Calculated properties

With rev-vdW-DF2, we obtain for Pt3Se4S2 [R3] (+2% biaxial strain in the (0001) plane) (remark: doubtful) an electronic DOS in a window of about ±0.2 eV centered on the Fermi energy of 0.176 states/eV per atom.

With PET-OMat-S (machine-learned potential), we obtain for anatase TiO2 (+1% (001) biaxial strain) an atomic volume of 11.8 Å³/atom. In the lab, unstrained TiO2 (I41/amd) shows a volume of 11.37 Å³/atom (298 K, diffraction).

With r2SCAN meta-GGA, we obtain for HfV2O6 [C222, #21] (-3% (100) biaxial strain) a magnetization M of 0.22 μB per atom.

With PBE+U, we obtain for Na3MnCPO7 [P21/m, #11] (-1% [001] uniaxial strain) a magnetization M of 0.38 μB per atom.

With HSE06@PBE, we obtain for Cd2GaIn3O8 [R-3m, #166] a calculated band gap of 2.46 eV.

With PET-OMat-S (machine-learned potential), we obtain for Cd2ZnS2Se [I-4m2, #119] (-1% (001) biaxial strain) a strain energy Es of 0.905 meV per atom and a ⟨σ∥⟩ (tension positive) of -0.579 GPa.

With PBE+D3(BJ), we obtain for WMoS4 [P-3m1, #164] (-0.5% (0001) biaxial strain) a strain energy Es of 0.803 meV per atom and a ⟨σ∥⟩ (tension positive) of -1.490 GPa.

Calculations on GeSi2N4 [R3m] with CHGNet 0.3.0 (machine-learned potential) yield an atomic volume of 9.1 Å³/atom.